When NaPSe3 [No. 2] is calculated with HSE06, the calculated largest Eg near the Fermi energy is 1.872 eV and the calculated E_LUMO − E_HOMO is 1.872 eV.

When Cd on the In site (site 1 of 2) in ordered In0.6Ga0.4P0.4Sb0.6 [No. 5] (site fraction 1/9) is calculated with r2SCAN+rVV10, the calculated largest Eg near the Fermi energy is 0.607 eV and the calculated E_LUMO − E_HOMO is 0.000 eV.

In the lab, undoped AgGaO2 (R-3m) shows an optical gap of 2.38 eV (optical onset). When Cr on the Ga site in delafossite AgGaO2 [No. 166] (dopant: Cr, 14.3%) is calculated with HSE06, the calculated largest Eg near the Fermi energy is 2.126 eV, the calculated E_LUMO − E_HOMO is 2.126 eV and the total spin moment per cell is 3 μB.

We ran HSE06 on a neutral Sr-site vacancy (10-fold site) in As4In2Sr3 [No. 12] (27 atoms/cell) and found that its calculated largest Eg near the Fermi energy is 0.677 eV and its calculated E_LUMO − E_HOMO is 0.000 eV.

We ran DD-PBE0 on a neutral Sr vacancy in SrCeN2 [R-3m] (28-atom cell) and found that its calculated largest Eg near the Fermi energy is 1.728 eV, its calculated E_LUMO − E_HOMO is 0.000 eV, its total spin moment per cell is 2 μB and its maximum site-projected spin moment is 0.168 μB.

When S on the O site (site 2 of 4) in Cd2O8Si2Sn [No. 12] (site fraction 1/16) is calculated with HSE06, the calculated largest Eg near the Fermi energy is 2.603 eV and the calculated E_LUMO − E_HOMO is 2.603 eV.

When I on the Br site in Br6Cs2TiTl [No. 139] (site fraction 1/18) is calculated with PBEsol, the calculated largest Eg near the Fermi energy is 1.743 eV and the calculated E_LUMO − E_HOMO is 0.000 eV.

We ran BEEF-vdW on I on the Br site (site 2 of 2) in Br2CaH2O2Pb [No. 8] (site fraction 1/8) and found that its calculated largest Eg near the Fermi energy is 3.068 eV and its calculated E_LUMO − E_HOMO is 3.068 eV.

When a neutral Te-site vacancy (next to 2 Cd and 2 Zn) in ordered Cd0.25Zn0.75Te [No. 25] (32 atoms/cell) is calculated with GW (G₀W₀@r2SCAN), the calculated largest Eg near the Fermi energy is 2.484 eV and the calculated E_LUMO − E_HOMO is 2.484 eV.

When a neutral native O interstitial in Mn2O3Ra [No. 12] (36 atoms/cell) is calculated with HSE06, the calculated largest Eg near the Fermi energy is 2.252 eV, the calculated E_LUMO − E_HOMO is 2.252 eV, the total spin moment per cell is 0.000 μB and the maximum site-projected spin moment is 4.287 μB.

We ran LDA+U on Ir on the Sc site in thortveitite-type O7Sc2Si2 (site fraction 1/6) and found that its calculated largest Eg near the Fermi energy is 2.071 eV and its calculated E_LUMO − E_HOMO is 2.071 eV.

In the lab, O4TaY (P2/c) shows an optical gap of 5.1 eV (at an unstated temperature, from absorption and luminescence, on a powder). We ran HSE06 on a neutral Y-site vacancy in O4TaY [No. 31] (24 atoms/cell) and found that its calculated largest Eg near the Fermi energy is 2.701 eV, its calculated E_LUMO − E_HOMO is 2.701 eV, its total spin moment per cell is 3 μB and its maximum site-projected spin moment is 0.889 μB.